{"formula": "PtSb3Sc5", "sg": "No. 193", "xc": "WC", "calculated band gap [eV]": 0.00}
{"formula": "CoCuTi2", "sg": "No. 123", "xc": "PET-OMat-S (machine-learned potential)", "bulk modulus [GPa]": 141}
{"formula": "As3Ga2In", "sg": "No. 44", "case": "+4.5% [001] uniaxial strain, lateral dimensions fixed", "xc": "SevenNet-0 (machine-learned potential)", "energy relative to the unstrained cell [meV/atom]": 11.76, "uniaxial stress, positive in tension [GPa]": 3.222}
{"formula": "Ir2NiPtSi4", "sg": "No. 6", "xc": "DFT (PBEsol)", "density of states within about 0.2 eV of the Fermi level [states/eV per atom]": 0.243}
{"formula": "Ca3BiCl3", "sg": "Pm-3m", "xc": "HSE06@PBE", "calculated smallest direct gap [eV]": 2.720}
{"formula": "anatase HfO2", "sg": "I41/amd", "expt.": "HfO2 (phase not stated): band gap 5.65 eV (indirect)", "xc": "GW (G0W0@PBE)", "calculated band gap [eV]": 6.34}
{"formula": "BaZnOS", "sg": "Cmcm", "case": "+1.2% biaxial strain in the (100) plane", "expt.": "BaZnOS (Cmcm): a = 3.962, b = 12.854, c = 6.117 Å (240 K, diffraction, on the paper's own axes)", "xc": "DFT (PBEsol)", "lattice constant a [Å]": 3.891, "lattice constant b [Å]": 12.93, "lattice constant c [Å]": 6.136, "density [g/cm³]": 5.395, "mean distance to the nearest neighbour [Å]": 2.281, "shortest distance from S to its first shell of neighbours [Å]": 2.306}
{"formula": "Bi2Na3", "sg": "No. 15", "xc": "DFT (PBEsol)", "lattice constant a [Å]": 8.492, "lattice constant b [Å]": 8.839, "lattice constant c [Å]": 8.168, "density [g/cm³]": 5.418, "mean distance to the nearest neighbour [Å]": 3.181, "β of the conventional cell [°]": 103.2}
{"formula": "Fe2O13Rb2Ta4", "sg": "No. 12", "xc": "r2SCAN meta-GGA", "magnetic moment [μB per atom]": 0.38}
{"formula": "GeSb2SeTe3", "case": "sheet, +2% uniaxial strain along a shortest lattice vector, other dimensions held", "xc": "DFT (PBEsol)", "calculated smallest direct gap [eV]": 0.676}
{"formula": "AlInO3", "sg": "No. 161", "xc": "DFT (PBE)", "bulk modulus [GPa]": 168}
{"formula": "cubic cesium lead fluoride", "case": "+1% [001] uniaxial strain", "xc": "CHGNet 0.3.0+D3(BJ) (machine-learned potential)", "remark": "without LO-TO splitting", "highest zone-center phonon [cm⁻¹]": 167}
{"formula": "Hf2O9Sr3Zr", "sg": "No. 123", "case": "-1.5% equibiaxial strain in (001)", "xc": "DFT (PBEsol)", "energy relative to the unstrained cell [meV/atom]": 8.312, "mean in-plane stress, positive in tension [GPa]": -6.545}
{"formula": "O6Pb2SSe", "sg": "No. 6", "xc": "r2SCANh", "calculated smallest direct gap [eV]": 4.132}
{"formula": "wurtzite SiGe", "sg": "P63mc", "case": "-1.2% uniaxial strain along [11-20]", "xc": "DFT (PBEsol)", "mean transverse strain [%]": 0.218}
{"formula": "4H-Ge", "sg": "P63/mmc", "case": "-1.2% biaxial strain in the (0001) plane", "xc": "DFT (PBE)", "strain normal to the (0001) plane [%]": 0.432}
{"formula": "MgSr", "sg": "No. 221", "case": "constrained to the SrCd lattice", "xc": "DFT (PBE)", "density of states within about 0.2 eV of the Fermi level [states/eV per atom]": 0.822, "mean Fermi velocity [10⁵ m/s]": 4.868}
{"formula": "manganese", "sg": "No. 229", "expt.": "Mn (α, I-43m): ordered moment 0.5 μB (for Mn, neutron diffraction)", "xc": "DFT-LDA", "remark": "not the ground state", "density of states within about 0.2 eV of the Fermi level [states/eV per atom]": 2.027, "mean Fermi velocity [10⁵ m/s]": 3.325, "largest spin moment on one atom [μB]": 0.000}
{"formula": "GaIn3P4", "sg": "No. 215", "xc": "WC", "formation energy [eV per atom]": -0.23}
{"formula": "BiGe2SbSe4Te", "sg": "No. 8", "xc": "DFT (PBE)", "shortest distance from Ge to its first shell of neighbours [Å]": 2.553, "longest distance from Ge to its first shell of neighbours [Å]": 3.140}
{"formula": "CHfMo", "sg": "No. 156", "xc": "PET-OMAD-S (machine-learned potential)", "formation energy [eV per atom]": -0.49}
{"formula": "2H-tungsten disulfide", "sg": "No. 194", "xc": "optB88-vdW", "elastic constant C33 [GPa]": 56.67, "elastic constant C44 [GPa]": 14.83, "Poisson's ratio (Hill average)": 0.229}
{"formula": "yttrium orthoaluminate", "sg": "No. 156", "xc": "DFT (PBEsol)", "lowest optical phonon at the zone centre (negative if imaginary) [cm⁻¹]": 139.5}
{"formula": "cubic SrRuO3", "sg": "Pm-3m", "xc": "DFT (PBE)", "remark": "doubtful: it includes the strain energy of another functional's geometry", "energy relative to the Pnma structure [meV/atom]": 14.15}